Simulation summary

fcc Ir (space group Fm-3m); DFT (PBEsol); average DOS within approximately ±0.2 eV of the Fermi level 0.895 states/eV per atom; Fermi velocity averaged over the Fermi surface 8.023 10⁵ m/s; directionally averaged bare plasma frequency 10.76 eV; bulk resistivity × MFP, directional mean 3.668 10⁻¹⁶ Ω m²; vs expt.: Ir (Fm-3m): product of resistivity and mean free path = 3.8 10⁻¹⁶ Ω m² (film, 295 K, by Fuchs' model, Fuchs-Sondheimer fit of resistivity against thickness)
W; EAM (force field); atomic volume 15.5 Å³ per atom; vs expt.: volume = 15.85 Å³/atom (diffraction)
BaSi (space group Cmcm); DFT (PBE) (remark: doubtful); Fermi velocity averaged over the Fermi surface 2.789 10⁵ m/s
B32 NaIn, +1.2% biaxial strain in the (001) plane; DFT (r2SCAN); average DOS within approximately ±0.2 eV of the Fermi level 0.162 states/eV per atom; Fermi velocity averaged over the Fermi surface 7.229 10⁵ m/s; energy relative to the unstrained structure 0.845 meV/atom; average in-plane stress (tensile positive) 0.451 GPa
tetragonal ordered AlP0.5Sb0.5 (space group #115), +0.75% uniaxial strain along [001]; hybrid DFT (HSE06); theoretical minimum direct energy gap 1.227 eV
hexagonal close-packed Na; DFT (PBEsol); bulk modulus K 9 GPa; vs expt.: Na (Im-3m): bulk modulus = 6.8 GPa (300 K)
hcp Sc, -4.5% uniaxial strain along [0001], other dimensions held; DFT (r2SCAN); average DOS within approximately ±0.2 eV of the Fermi level 1.741 states/eV per atom; Fermi velocity averaged over the Fermi surface 2.682 10⁵ m/s; directionally averaged bare plasma frequency 4.094 eV; in-plane Drude plasma frequency 3.370 eV; free-carrier plasma energy in the c direction 5.250 eV; bulk resistivity × MFP, directional mean 8.833 10⁻¹⁶ Ω m²
tetragonal B2NP (space group #115), +4.5% uniaxial strain along [001]; optB88-vdW; energy relative to the unstrained structure 24.75 meV/atom; σ_uniaxial (tensile > 0) 19.76 GPa
rhombohedral RuGa (space group #166); DFT (PBEsol); bulk modulus K 230 GPa
InN, +4.5% biaxial strain in the (0001) plane, other dimensions held; revPBE+D3(BJ); energy relative to the unstrained structure 52.92 meV/atom; average in-plane stress (tensile positive) 11.00 GPa
BAlN2 (space group P-4m2); GW (G0W0 from PBE); theoretical band gap 4.52 eV
tetragonal HfNbC2 (space group #123); PET-OMAD-S (machine-learned potential); shear modulus (VRH average) 159.9 GPa; VRH-averaged elastic modulus E 396.5 GPa; max. Γ phonon freq. (computed cell) 605.6 cm-1; mixing enthalpy with respect to Fm-3m HfC and Fm-3m NbC -29.64 meV/atom; Poisson's ratio (Hill) 0.240; vL (polycrystal) 6.639 km s⁻¹
rhombohedral BaTiF6 (space group #166); DFT (r2SCAN); atomic volume 14.3 Å³ per atom
Ti2GaC MAX phase (space group #194); DFT (r2SCAN); basal-plane ρe-ph at 300 K 10.56 uOhm cm; c-axis resistivity due to electron-phonon scattering at 300 K 47.68 uOhm cm; EPC constant λ 0.184; conduction-electron mean free path at 300 K 12.07 nm
hcp Y (space group P63/mmc); PET-OMAD-S (machine-learned potential) (remark: without LO-TO splitting); highest phonon wavenumber at q = 0 (without LO–TO splitting) 122 cm-1
tetragonal TiSi3C4 (space group #115), +1% biaxial strain in the (001) plane; DFT (PBEsol); unit-cell parameter a 3.157 Å; c-axis length 8.903 Å; ρ 3.372 g/cm3; mean nearest-neighbour distance 1.913 Å; shortest center-to-vertex distance in the Si coordination polyhedron 1.894 Å; maximum distance from Si to its first-shell neighbors 1.916 Å